With PW91, we obtain for beta-silicon carbide (at 5 GPa) a volume of 10.3 Å³ per atom. Experimentally, SiC (F-43m) at ambient pressure has a volume of 10.35 Å³/atom (diffraction). Calculations on trigonal BiTe (bismuth monotelluride) in P3̄m1, No. 164 (-1.6% biaxial strain in the (0001) plane) with PET-MAD-S 1.6+D3(BJ) (machine-learned potential) yield a volume of 34.4 Å³ per atom. As measured, unstrained BiTe (P-3m1) has a volume of 33.94 Å³/atom (diffraction). Calculations on monoclinic N₈Si₅Zr in Pm, No. 6 with GFN1-xTB (tight binding) yield a volume of 12.0 Å³ per atom. Calculations on L12 InPt₃ in Pm3̄m, No. 221 (+0.8% biaxial strain in the (111) plane) with LDA yield a volume of 15.8 Å³ per atom. Experiment gives unstrained InPt3 (Pm-3m) a volume of 15.86 Å³/atom (diffraction). With MACE-MPA-0 (machine-learned potential), we obtain for rhombohedral Cl₆K₂LiLu in R3̄m, No. 166 a volume of 27.8 Å³ per atom. With r²SCAN, we obtain for trigonal MgO₂Zn in P3m1, No. 156 a volume of 11.8 Å³ per atom. With r²SCAN, we obtain for tetragonal AsGa₃Sb₂ in I4̄m2, No. 119 a volume of 26.8 Å³ per atom. Calculations on cubic NbW in Pm3̄m, No. 221 with revPBE yield a volume of 17.2 Å³ per atom. With LDA, we obtain for tetragonal Ag₂NaPS₄ in I4̄2m, No. 121 a volume of 20.9 Å³ per atom. Calculations on monoclinic B₃FeNi₃ in Cc, No. 9 (-1.6% biaxial strain in the (001) plane) with SevenNet-l3i5 (machine-learned potential) yield a volume of 8.5 Å³ per atom. With r²SCAN, we obtain for orthorhombic SnO₂ (stannic oxide) in C222₁, No. 20 a volume of 22.7 Å³ per atom. Experimentally, SnO2 (P42/mnm) has a volume of 11.97 Å³/atom (diffraction). With r²SCAN, we obtain for monoclinic Al₁₀Co₃PtRh in Pm, No. 6 a volume of 15.6 Å³ per atom.